DFT results

Calculations on CsKPdCl4 (Pmmm) (+3% biaxial strain in the (001) plane, other dimensions held) with HSE06 yield a calculated band gap of 3.29 eV.
With r²SCAN, we obtain for Cd₂ZnSe₂Te (I-4m2, #119) a calculated band gap of 1.01 eV.
With r2SCANh, we obtain for RbLaSe₂ (R-3m, #166) a calculated band gap of 3.15 eV.
Calculations on Mg₃Zn₃S₂Se₂Te₂ (C2, #5) with r²SCAN yield a calculated band gap of 1.97 eV.
With HSE06, we obtain for alpha-quartz germanium dioxide (-3% biaxial strain parallel to (0001)) a calculated band gap of 5.52 eV. As measured, unstrained GeO2 (hexagonal, quartz type, P3121) has a band gap of 6.6 eV.
With r²SCAN, we obtain for MgZrZnSn (Pmmm) a calculated band gap of 0.00 eV.
Calculations on BaTaRuAs₂ (I-4m2, #119) with optB86b-vdW yield a calculated band gap of 0.00 eV.
Calculations on Ba₃Sc₂Cu₂O₅S₂ (I4/mmm, #139) (uniaxial [001] strain of -2.25%) with r2SCAN50 yield a calculated band gap of 5.89 eV. As measured, unstrained Ba3Sc2Cu2O5S2 (I4/mmm) has a band gap of 3.24 eV (powder, diffuse reflectance).
Calculations on monoclinic H₂CdO₂ with BEEF-vdW yield a calculated band gap of 1.87 eV. Measurements on H2CdO2 (P-3m1) find a band gap of 4.45 eV (nanostructure, 40 nm, optical absorption).
Calculations on SrLa₂S₂F₄ (I4/mmm, #139) (-0.5% biaxial strain parallel to (001)) with AM05 yield a calculated band gap of 1.68 eV.
Calculations on La₂Rh₆BC (Fm-3m, #225) (keeping the Sm₂Rh₆BC lattice) with PBEsol+SOC yield a calculated band gap of 0.00 eV.
With r²SCAN, we obtain for CdHgSe₂ (P3m1, #156) (superlattice period 3 + 3) (remark: doubtful: the gap is so narrow that the bands may be crossed or inverted) a calculated band gap of 0.02 eV.